DFT results

Calculations on α-LiAlO2 [R-3m, No. 166] (-0.5% uniaxial strain along [0001]) with GGA-PBEsol yield a unit-cell parameter a of 2.804 Å, a unit-cell edge length c of 14.12 Å, a mass density of 3.416 g cm⁻³, a ⟨dNN⟩ of 1.960 Å, a shortest O–neighbor distance in the first coordination shell of 1.914 Å and a longest O–X distance (X = first-shell neighbor) of 2.096 Å. As measured, unstrained LiAlO2 (R-3m) has a = 2.8, c = 14.216 Å (powder, X-ray diffraction). As measured, unstrained LiAlO2 (α, R-3m) has a density of 3.41 g/cm³.
With PBE+D3(BJ), we obtain for ordered In0.5Ga0.5S [P-6m2, No. 187] (+0.75% biaxial strain in the (0001) plane) a unit-cell parameter a of 3.761 Å, a unit-cell edge length c of 15.76 Å, a mass density of 4.279 g cm⁻³, a ⟨dNN⟩ of 2.452 Å, a shortest Ga–neighbor distance in the first coordination shell of 2.399 Å and a longest Ga–X distance (X = first-shell neighbor) of 2.460 Å.
Calculations on Ba2MnReSb4 [I-4m2, No. 119] (+1.5% uniaxial strain along [110]) with GGA-PBE yield a unit-cell parameter a of 4.369 Å, a unit-cell edge length c of 24.82 Å, a mass density of 7.029 g cm⁻³, a ⟨dNN⟩ of 3.000 Å, a shortest Re–neighbor distance in the first coordination shell of 2.693 Å and a longest Re–X distance (X = first-shell neighbor) of 2.693 Å.
Calculations on Hg3S2Se [C2, No. 5] with PBE+D3(BJ) yield a unit-cell parameter a of 7.280 Å, a unit-cell edge length b of 4.229 Å, a unit-cell edge length c of 19.18 Å, a mass density of 8.376 g cm⁻³, a ⟨dNN⟩ of 2.429 Å and a conventional-cell β of 90.36 °.
Calculations on ZrTaW2Si8 [C222, No. 21] (-3% uniaxial strain along [100]) with GGA-PBEsol yield a unit-cell parameter a of 8.159 Å, a unit-cell edge length b of 8.726 Å, a unit-cell edge length c of 4.745 Å, a mass density of 8.500 g cm⁻³, a ⟨dNN⟩ of 2.548 Å and a shortest Ta–neighbor distance in the first coordination shell of 2.572 Å.
Calculations on WCo3PtNi3 [P-4m2, No. 115] (+2% uniaxial strain along [110]) with r²SCAN yield a unit-cell parameter a of 3.689 Å, a unit-cell edge length c of 7.034 Å, a mass density of 12.69 g cm⁻³, a ⟨dNN⟩ of 2.536 Å, a shortest W–neighbor distance in the first coordination shell of 2.523 Å and a longest W–X distance (X = first-shell neighbor) of 2.633 Å.
With GGA-PBEsol, we obtain for ScAlO3 [R3c] a unit-cell parameter a of 5.070 Å, a unit-cell edge length c of 13.14 Å, a mass density of 4.085 g cm⁻³, a ⟨dNN⟩ of 1.913 Å, a shortest Al–neighbor distance in the first coordination shell of 1.877 Å and a longest Al–X distance (X = first-shell neighbor) of 1.966 Å. Measurements on ScAlO3 (perovskite, Pnma) find a density of 4.28 g/cm³.
With GGA-PBEsol, we obtain for CsSbP2O8 [P-3, No. 147] (+1.6% uniaxial strain along [0001]) a unit-cell parameter a of 4.840 Å, a unit-cell edge length c of 9.355 Å, a mass density of 3.890 g cm⁻³, a ⟨dNN⟩ of 1.708 Å, a shortest Cs–neighbor distance in the first coordination shell of 3.140 Å and a longest Cs–X distance (X = first-shell neighbor) of 3.140 Å. In the lab, unstrained CsSbP2O8 (P-3) shows a = 4.825, c = 9.226 Å (293 K, diffraction).
Calculations on PdCo2RuGe2 [P-6m2, No. 187] (at 20 GPa) with GGA-PBE yield a unit-cell parameter a of 4.106 Å, a unit-cell edge length c of 5.038 Å, a mass density of 10.62 g cm⁻³, a ⟨dNN⟩ of 2.403 Å, a shortest Co–neighbor distance in the first coordination shell of 2.468 Å and a longest Co–X distance (X = first-shell neighbor) of 2.696 Å.
Calculations on GeSi2C3 [P3m1, No. 156] with rev-vdW-DF2 yield a unit-cell parameter a of 2.841 Å, a unit-cell edge length c of 10.07 Å, a mass density of 3.890 g cm⁻³ and a ⟨dNN⟩ of 1.829 Å.
With PBE+U, we obtain for Mg2GdPt9 [P4/mbm] a unit-cell parameter a of 9.022 Å and a unit-cell edge length c of 5.257 Å.
Calculations on Lu2CoAl8 [P4/mmm, No. 123] (at 12 GPa) with GGA-PBEsol yield a unit-cell parameter a of 4.001 Å, a unit-cell edge length c of 10.57 Å, a mass density of 6.128 g cm⁻³, a ⟨dNN⟩ of 2.618 Å, a shortest Co–neighbor distance in the first coordination shell of 2.366 Å and a longest Co–X distance (X = first-shell neighbor) of 2.366 Å.
With GGA-PBEsol, we obtain for CaCl2-type CaBr2 (-2.4% biaxial strain in the (100) plane) a unit-cell parameter a of 6.684 Å, a unit-cell edge length b of 6.686 Å, a unit-cell edge length c of 4.201 Å, a mass density of 3.536 g cm⁻³, a ⟨dNN⟩ of 2.852 Å and a shortest Ca–neighbor distance in the first coordination shell of 2.852 Å. Measurements on CaBr2 (Pnnm) find a = 6.584, b = 6.871, c = 4.342 Å (diffraction, on the paper's own axes). Measurements on unstrained CaBr2 (Pnnm) find a density of 3.353 g/cm³ (given as specific gravity).
Calculations on MoReS3Te [P3m1, No. 156] with PBE+D3(BJ) yield a unit-cell parameter a of 3.176 Å, a unit-cell edge length c of 12.69 Å, a mass density of 7.582 g cm⁻³, a ⟨dNN⟩ of 2.454 Å, a shortest Re–neighbor distance in the first coordination shell of 2.353 Å and a longest Re–X distance (X = first-shell neighbor) of 2.353 Å.
Calculations on GeBi2S2Te2 [Imm2, No. 44] with GGA-PBE yield a unit-cell parameter a of 5.764 Å, a unit-cell edge length b of 6.171 Å, a unit-cell edge length c of 12.22 Å, a mass density of 6.188 g cm⁻³, a ⟨dNN⟩ of 2.676 Å and a shortest S–neighbor distance in the first coordination shell of 2.303 Å.
Calculations on Ti2CuZnSi4 [P-4m2] with GGA-PBEsol yield a unit-cell parameter a of 3.565 Å, a unit-cell edge length c of 8.545 Å, a mass density of 5.152 g cm⁻³, a ⟨dNN⟩ of 2.519 Å, a shortest Cu–neighbor distance in the first coordination shell of 2.483 Å and a longest Cu–X distance (X = first-shell neighbor) of 2.521 Å.